{"compound": "InAg3O2", "space_group": "Cmme", "method": "r²SCAN+D4", "E_f [eV/atom]": -0.25}
{"compound": "ordered Zr₀.₇₅Ti₀.₂₅O₂", "space_group": "Amm2", "method": "DFT-PBE", "E_f [eV/atom]": -3.26}
{"compound": "CrCoNa₂O₄", "space_group": "P3̄m1", "method": "DFT-PBE", "E_f [eV/atom]": -1.61}
{"compound": "TiTa", "space_group": "Pm-3m", "method": "DFT (r2SCAN)", "E_f [eV/atom]": 0.14}
{"compound": "SnPbSeTe", "space_group": "P4/mmm", "method": "DFT-PBEsol", "E_f [eV/atom]": -0.36}
{"compound": "Ga₃AlCdMgO₈", "space_group": "R3m", "method": "WC", "remark": "doubtful: it includes the strain energy of another functional's geometry", "E_f [eV/atom]": -2.15}
{"compound": "magnesium silicide", "space_group": "Fm3̄m", "measured": "formation enthalpy = -67 kJ/mol", "method": "DFT (r2SCAN)", "E_f [eV/atom]": -0.21}
{"compound": "4H-silicon carbide", "system": "initial space group P63mc, form 1", "measured": "formation enthalpy = -66.6 kJ/mol (4H)", "method": "PBE+D3(BJ)", "E_f [eV/atom]": -0.32}